Computed values

We ran PET-OMAD-S+D3(BJ) (machine-learned potential) on InS in R-3m (-1% biaxial strain in the (0001) plane) and found that its volume per atom is 24.3 A^3/atom. When unstrained InS (Pnnm) is measured, the volume is 23.29 Å³/atom (diffraction). We ran vdW-DF3-opt2 on Pt₅Ta in C2/m (biaxially strained by +3% in the (001) plane) and found that its volume per atom is 16.0 A^3/atom. We ran PET-OMat-S (machine-learned potential) on Ir2MgGa in Fm-3m and found that its volume per atom is 14.5 A^3/atom. We ran optB88-vdW on ordered Sn₀.₄Si₀.₄Ge₀.₂ in R3m (ε_[0001] = -0.8%, uniaxial) and found that its volume per atom is 27.2 A^3/atom. When Cu₅W in P6̄2m is calculated with HSE06, the volume per atom is 12.5 A^3/atom. When Cs₂O₄Te in I4̄2m is calculated with r²SCAN, the volume per atom is 33.7 A^3/atom. We ran PBEsol on AuKSe in Cmcm and found that its volume per atom is 29.3 A^3/atom. As measured, AuKSe (Cmcm) has a volume of 29.27 Å³/atom (diffraction). We ran PBEsol on Cs₂I₄InNa in P2/m and found that its volume per atom is 45.3 A^3/atom.